First-principles data

* V2O2ClBr, sheet, biaxially strained in plane by +0.8%: GGA-PBE (remark: doubtful) work function 5.07 eV
* cubic Zr3SiO8 in #215, under uniaxial strain of +3.6% in the [110] direction: rigid-ion Morse (force field) volume 10.9 Å³/atom
* parascandolaite (potassium trifluoromagnesate), +1% (110) biaxial strain: RPBE (remark: without LO-TO splitting) highest zone-center phonon 373 cm-1 [expt.: unstrained KMgF3 (cubic perovskite, Pm-3m): highest zone-centre phonon 498 cm⁻¹ (highest of three infrared-active f1u modes, infrared absorption)]
* rhombohedral BaAl2ZrO6 in #155, pressurized to 4 GPa: GGA-PBE lattice constant a 5.364 Å, lattice constant c 13.18 Å, density 5.743 g/cm³, mean distance to the nearest neighbour 2.002 Å, shortest distance from Ba to its first shell of neighbours 2.499 Å, longest distance from Ba to its first shell of neighbours 2.865 Å
* CuGaSiO4 in Cc, +1% biaxial strain in the (001) plane, other dimensions held: r2SCAN+D4 electron effective mass 1.07 m_e
* rutile GeO2 in P42/mnm: r2SCAN meta-GGA shear modulus (Hill average) 151.9 GPa, Young's modulus (Hill average) 380.1 GPa, elastic constant C11 341.8 GPa, elastic constant C12 188.2 GPa, elastic constant C13 177.3 GPa [expt.: shear modulus 150 GPa (tetragonal), Young's modulus 378 GPa (tetragonal), C11 337.2 GPa (single crystal, ultrasonics), C12 188.2 GPa (rutile structure, 298 K), C13 187.4 GPa (single crystal, ultrasonics)]
* hexagonal BAl2N3 in #186: GGA-PBEsol electron effective mass 0.50 m_e
* beta-GaAlO3, under uniaxial strain of +0.8% in the [100] direction: CHGNet 0.3.0+D3(BJ) (machine-learned potential) volume 10.2 Å³/atom
* hexagonal Ni7Al2Si2 in #187: DFT-LDA density of states within about 0.4 eV of the Fermi level 0.486 states/eV per atom
* rhombohedral ordered In0.8Ga0.2Bi in #160, +0.75% (0001) biaxial strain: GGA-PBE lattice constant a 4.828 Å, lattice constant c 58.37 Å, density 6.655 g/cm³, mean distance to the nearest neighbour 2.923 Å, shortest distance from Bi to its first shell of neighbours 2.803 Å, longest distance from Bi to its first shell of neighbours 2.971 Å
* BaSrTi2O6 in Pm, +1.6% biaxial strain in the (100) plane, other dimensions held: GGA-PBEsol computed band gap 1.94 eV [expt.: Ba0.5Sr0.5TiO3 (alloy, Pm-3m): optical gap 3.2 eV (film, spin-coated at 8000 rpm on Si(100), annealed 850 C, reflectance Tauc plot)]
* orthorhombic Ta3W2C5 in #71, +1% (001) biaxial strain: MACE-MPA-0 (machine-learned potential) volume 11.0 Å³/atom
* rhombohedral metallic silver (Ag) in #166, pressurized to 2 GPa: GGA-PBEsol volume 16.4 Å³/atom [expt.: Ag (Fm-3m) at ambient pressure: volume 16.87 Å³/atom (diffraction)]
* orthorhombic TiTaGeSi3 in #21, -3% (010) biaxial strain: GGA-PBEsol volume 13.7 Å³/atom
* VGeSi in Fdd2, +0.75% uniaxial strain along [100]: GGA-PBEsol volume 13.5 Å³/atom
* orthorhombic Cu2HOI in #62: SevenNet-l3i5 (machine-learned potential) (remark: doubtful: it relaxed to a cell whose proportions differ from the given one's by over 8%) formation energy -0.40 eV/atom